We ran vdW-DF2 on monoclinic Li4Zn4As3P (Cm, no. 8) and found that its cell volume per atom is 19 A^3/atom.

When ilmenite-type calcium tin oxide (+1% biaxial strain in the (0001) plane) is calculated with PET-OMAD-S (machine-learned potential), the cell volume per atom is 13 A^3/atom. Experimentally, unstrained CaSnO3 (R-3) has a volume of 13.29 Å³/atom (diffraction).

When orthorhombic RhInSn (Ima2, no. 46) is calculated with PBEsol, the cell volume per atom is 19 A^3/atom.

When rhombohedral aluminium nitride (R3m, no. 160) (at 2.5 GPa) is calculated with r2SCAN, the cell volume per atom is 10 A^3/atom. In the lab, AlN (P63mc) at ambient pressure shows a volume of 10.43 Å³/atom (diffraction).

We ran HISS+SOC on tetragonal Ta2Nb2GeSi (P4mm, no. 99) and found that its cell volume per atom is 17 A^3/atom.

We ran PET-OMAD-S (machine-learned potential) on triclinic NaGaGeSe3S (P1, no. 1) and found that its cell volume per atom is 27 A^3/atom.

When monoclinic FeNi2Te4 (C2/m, no. 12) (at 2.5 GPa) is calculated with PBEsol, the cell volume per atom is 19 A^3/atom.

When tetragonal iron dioxide (P4_2nm, no. 102) (+1.6% uniaxial strain along [100]) is calculated with PBEsol, the cell volume per atom is 9 A^3/atom. In experiments on unstrained FeO2 (P1), the volume is 14.21 Å³/atom (diffraction).

When orthorhombic TiTaCu4 (Immm, no. 71) is calculated with HSE06, the cell volume per atom is 13 A^3/atom.

We ran LDA on tetragonal Ba4SnP (P4/mmm, no. 123) and found that its cell volume per atom is 40 A^3/atom.

We ran PBEsol on Rb4KAgTe2H2 (I4/mmm) and found that its cell volume per atom is 30 A^3/atom.

When PbSnSeTe (Amm2) (+2% biaxial strain in the (010) plane) is calculated with rev-vdW-DF2, the cell volume per atom is 31 A^3/atom.